DFT results

Task: estimate the r2SCAN meta-GGA result for NbNi12Ga3 (P4/mmm).
Answer: density 9.24 g/cm³, energy above competing phases 0 meV/atom, cohesive energy 4.72 eV/atom and states at Fermi level 0.49 per eV per atom

Q: What does r2SCAN+rVV10 give for a (310)-oriented MgCd2Te2S surface (Cmc21, no. 36)?
A: The surface energy is 0.4 J/m².

Q: What does r2SCAN+DMFT at 600 K, paramagnetic give for Mo2O4(PO4) (P212121, no. 19) (double counting: following, kelvin: 600)?
A: The paramagnet's gap by DMFT is 0.0 eV and the mass enhancement by DMFT is 1.20.

Task: estimate the r2SCAN+rVV10 result for a neutral In vacancy in HgIn4Te3 (P-43m) (In-rich).
Answer: formation energy 0.6 eV

Q: What does r2SCAN meta-GGA give for a (100)-oriented Sr3Si2 surface (P43212, no. 96)?
A: The surface energy is 0.7 J/m².

Task: estimate the HSE06 hybrid DFT result for Be2GeSiN4 (Pmn21, no. 31).
Answer: volume 9 Å³ per atom

Task: estimate the r2SCAN+rVV10 result for LaSbS3 (Pnma, no. 62).
Answer: formation energy -1.4 eV per atom

Q: What does r2SCAN+rVV10 give for SrGa2Te4 (Cccm, no. 66)?
A: The magnetic moment is 0.0 μB per atom.

Q: What does HSE06 hybrid DFT give for CrGeO4 (I41md, no. 109)?
A: The calculated band gap is 1.1 eV.

Q: What does HSE06 hybrid DFT give for α-Bi2Ti4O11?
A: The formation energy is -2.6 eV per atom.

Q: What does r2SCAN meta-GGA give for Dy2Ir2Sn (C2/c, no. 15) (remark: 4f moments left out)?
A: The magnetic moment is 0.0 μB per atom.

Task: estimate the r2SCAN meta-GGA result for a (105)-oriented Lu5Pd2Bi surface (I4/mcm, no. 140).
Answer: surface energy 1.1 J/m²

Task: estimate the r2SCAN+rVV10 result for HgZn3Te4 (Pmn21, no. 31).
Answer: shear modulus 21 GPa and Young's modulus 56 GPa

Task: estimate the r2SCAN meta-GGA result for the (331) surface of AlN (F-43m) (remark: may be polar).
Answer: surface energy 3.3 J/m²

Task: estimate the r2SCAN meta-GGA result for the (013) surface of Mg6GaSn2 (Immm).
Answer: surface energy 0.6 J/m²

Task: estimate the r2SCAN+rVV10 result for Pb2CdTeO6 (P21/c, no. 14).
Answer: magnetic moment 0.0 μB per atom

Task: estimate the r2SCAN meta-GGA result for MnFe2Co3 (P-3m1, no. 164).
Answer: shear modulus 127 GPa and Young's modulus 316 GPa

Task: estimate the r2SCAN meta-GGA result for Ta4Ru (I4/m).
Answer: bulk modulus 230 GPa

Q: What does r2SCAN meta-GGA give for Y2Sc2Ge2O (I4/mmm, no. 139)?
A: The calculated band gap is 0.0 eV.

Q: What does HSE06 hybrid DFT give for monoclinic Ba2BiTaO6?
A: The calculated least direct gap is 3.60 eV.
As measured, Ba2BiTaO6 (R-3) has a band gap of 3.2 eV (film, 40 nm, optical absorption).

Q: What does HSE06 (with r2SCAN's spin-orbit coupling added) give for BiZn2VO6 (P-1) (gap: HSE06, wavelength: 589, thickness: 500)?
A: The calculated band gap with spin-orbit coupling is 4.02 eV and the calculated excess of the least direct gap over the band gap with spin-orbit coupling is 0.03 eV.
In the lab, it shows a band gap of 2.4 eV (powder, diffuse reflectance).

Q: What does PBE0 give for Mg8Sc15InO32 (R-3m, no. 166)?
A: The magnetic moment is 0.0 μB per atom.

Q: What does r2SCAN meta-GGA give for Cd2TeO5 (P21/c, no. 14) (remark: the crystal is unstable)?
A: The energy to give off O2 is 1.26 eV per molecule.

Task: estimate the r2SCAN+rVV10 result for D019 WIr3.
Answer: shear modulus 218 GPa and Young's modulus 551 GPa